DFT results

In the lab, InSe (P63/mmc) shows a = 4, c = 16.62 Å (powder, X-ray diffraction) and a density of 5.55 g/cm³ (hexagonal). Calculations on beta-InSe with PBE+D3(BJ) yield an a-axis length of 4.033 Å, a lattice constant c of 16.76 Å, a calculated density of 5.452 g/cm³ and an average nearest-neighbour interatomic distance of 2.660 Å. Calculations on Ag₃Ni₃Sn₂ (Pm, monoclinic) (biaxial ε_∥ = +2.4%, (001) plane) with PET-OMat-S (machine-learned potential) yield a cell volume per atom of 16.6 Å3/atom. With GGA-PBEsol, we obtain for C₅Ge₂Si₄Ta₃ (Cm, monoclinic) a cell volume per atom of 12.3 Å3/atom. Calculations on C₂SiTi (P3m1, trigonal) (biaxial ε_∥ = -1.5%, (112̄0) plane) with GGA-PBEsol yield a strain component in the direction normal to (112̄0) of 1.161 %. With GGA-PBE, we obtain for Co₆MoTa (P4/mmm, tetragonal) (+4.5% equibiaxial strain in (001), other strain components zero) a DOS within ~0.2 eV of E_F of 0.721 states/eV per atom, a spin polarization around the Fermi energy of -52.23 %, a largest single-site spin moment (m_max) of 0.808 μB, an E_strain of 66.98 meV atom⁻¹ and a half-trace of the in-plane stress tensor (compression negative) of 18.75 GPa. As measured, unstrained LiNbO3 (R3c) has a smallest direct gap of 3.9 eV (single crystal, 298 K, direct transition). With HSE06@PBE, we obtain for ferroelectric LiNbO₃ (under uniaxial strain of -0.5% in the [112̄0] direction) a computed lowest direct bandgap of 5.490 eV. Calculations on MgO₄Zn₃ (R3m, rhombohedral) (-1.5% equibiaxial strain in (101̄0), other strain components zero) with GGA-PBE yield a reciprocal of the direction-averaged inverse hole effective mass of 0.601 mₑ, an E_strain of 5.522 meV atom⁻¹ and a half-trace of the in-plane stress tensor (compression negative) of -4.596 GPa. Experiment gives CaLi2 (Fd-3m) a volume of 28.94 Å³/atom (diffraction). With r2SCAN meta-GGA, we obtain for CaLi₂ (Fd3̄m, cubic) a cell volume per atom of 28.6 Å3/atom. With GGA-PBE, we obtain for CuRh (P6₃/mmc, hexagonal) (remark: doubtful) a net magnetization of 0.14 μB/atom. Calculations on O₃SnZn (R32, rhombohedral) with PBE+D3(BJ) yield a cell volume per atom of 11.8 Å3/atom. Calculations on WPdGe (P-62m) (on the lattice of TiPdGe) with r2SCAN meta-GGA yield a computed VBM–CBM gap of 0.00 eV. With r2SCAN meta-GGA, we obtain for an ultrathin sheet of S₂W an electron affinity of 3.99 eV.